Computed values

Within r2SCAN, trigonal Hg3Mg3Se5Te (space group P3m1, No. 156) is found to have an E_form of -0.79 eV per atom. hexagonal NaCaLuH6 (space group P-6, No. 174) was studied in r2SCAN (remark: without LO-TO splitting), where its top zone-centre optical mode equals 1256 cm⁻¹. Within MACE-MPA-0 (machine-learned potential), cubic RuAgZnSn (space group F-43m, No. 216) (remark: without LO-TO splitting) is found to have a top zone-centre optical mode of 159 cm⁻¹. Within HISS, hexagonal NbAuB (space group P-62m, No. 189) (in the unit cell of NbNiB) is found to have a theoretical band gap of 0.00 eV. Within r2SCAN+rVV10, trigonal Ti3STe5 (space group P3m1, No. 156) (in the unit cell of Hf3STe5) is found to have a lowest optical phonon frequency at Γ (imaginary shown as negative) of 15.03 cm⁻¹. Ga3AlN4 (space group Cm) was studied in PBEsol, where its lowest optical phonon frequency at Γ (imaginary shown as negative) equals 108.9 cm⁻¹. trigonal Pt3Ag2Cu (space group P-3m1, No. 164) (-1% [11-20] uniaxial strain) was studied in EAM (force field) (remark: without LO-TO splitting), where its top zone-centre optical mode equals 234 cm⁻¹. Within GW (G0W0 from HSE06), tetragonal Na3Hg2In3Te8 (space group P-4, No. 81) (external pressure of 1.5 GPa) is found to have a theoretical band gap of 1.67 eV. rhombohedral Sn2GeSiO6 (space group R3, No. 146) was studied in HSE06, where its theoretical lowest direct bandgap equals 3.959 eV. Within HSE03, Cu2AgC3N3S3 (space group Cm) is found to have a theoretical band gap of 3.08 eV. orthorhombic La2AlSi2 (space group Immm, No. 71) was studied in PET-OMat-S (machine-learned potential) (remark: without LO-TO splitting), where its top zone-centre optical mode equals 316 cm⁻¹. Within PBEsol, L12 TaCo3 (space group Pm-3m) (+1.6% biaxial strain in the (111) plane) is found to have an atomic volume of 11.8 Å³ per atom. As measured, unstrained TaCo3 (Pm-3m) has a volume of 12.36 Å³/atom (diffraction). Within PET-OMAD-S (machine-learned potential), cubic Pd7Zn (space group Fm-3m, No. 225) (remark: without LO-TO splitting) is found to have a top zone-centre optical mode of 248 cm⁻¹. Within LDA, hexagonal BaCuIn (space group P-6m2, No. 187) is found to have an E_form of -0.17 eV per atom. Within r2SCAN, Fe4SbAs (space group Imma) is found to have a mean density of states in a window of roughly ±0.4 eV centred on EF of 0.497 states/eV per atom, a near-EF spin polarization of -28.22 % and a largest atomic spin magnetic moment of 2.990 μ_B. Within PBEsol, wurtzite CdTe (space group P63mc, No. 186) (+4.5% shear deformation between [11-20] and [1-100]) (remark: without LO-TO splitting) is found to have a top zone-centre optical mode of 146 cm⁻¹. As measured, unstrained CdTe (F-43m) has a highest zone-centre phonon of 141 cm⁻¹ (Raman scattering). Within LDA, tetragonal YSi2NbO8 (space group I-4m2, No. 119) (in the unit cell of LaSi2NbO8) is found to have a theoretical band gap of 2.41 eV. Within HSE06, rhombohedral PbMgS2 (space group R-3m, No. 166) is found to have an E_form of -1.01 eV per atom. Within r2SCAN, normal spinel CuGa2O4 is found to have a magnetization M of 0.14 μ_B/atom. Within TASK, orthorhombic CsRbLi4BiSb (space group Pmm2, No. 25) is found to have an electron band mass of 0.30 m₀. Sr2HfS4 (space group Pbam) (+1% uniaxial strain along [010]) was studied in HSE06, where its theoretical lowest direct bandgap equals 2.461 eV. Within MACE-MPA-0 (machine-learned potential), orthorhombic TaVGa (space group Imma, No. 74) (ε_biax = +1% in the (100) plane) (remark: without LO-TO splitting) is found to have a top zone-centre optical mode of 284 cm⁻¹. tetragonal HfTiO4 (space group P-421m, No. 113) was studied in PBEsol, where its lowest optical phonon frequency at Γ (imaginary shown as negative) equals 61.46 cm⁻¹. Au3VSSe3 (space group R3m) was studied in PBEsol (remark: without LO-TO splitting), where its top zone-centre optical mode equals 367 cm⁻¹. Within HSEsol, tetragonal Pt2Cu5Ni (space group I4/mmm, No. 139) (ε_biax = +2% in the (100) plane) is found to have a strain energy per atom of 9.196 meV atom⁻¹ and a ⟨σ∥⟩ (tension positive) of 6.058 GPa. tetragonal ZrVBi (space group I4/mmm, No. 139) (in the unit cell of ZrVSb) was studied in PBEsol, where its mean density of states in a window of roughly ±0.2 eV centred on EF equals 0.616 states/eV per atom. Within HSE06, HgSiSe (space group Pmn21) (remark: doubtful: it relaxed to a cell whose proportions differ from the given one's by over 8%) is found to have an E_form of 0.04 eV per atom. Within PBEsol, monoclinic SrZnSeO5 (space group C2/c, No. 15) is found to have an E_form of -1.50 eV per atom. Within r2SCAN, tetragonal Hf2TaWC4 (space group I4/mmm, No. 139) is found to have an atomic volume of 11.5 Å³ per atom. Within HSE06+BSE, NaBSiS4 (space group I-4) is found to have a refractive index at λ = 589 nm from the Bethe–Salpeter equation of 2.463. Within rVV10, monoclinic ScClI2 (space group C2/m, No. 12) is found to have an atomic volume of 35.4 Å³ per atom. Within SCAN+rVV10, tetragonal Hg2GePbBi4 (space group I-4, No. 82) is found to have a mean density of states in a window of roughly ±0.2 eV centred on EF of 0.232 states/eV per atom.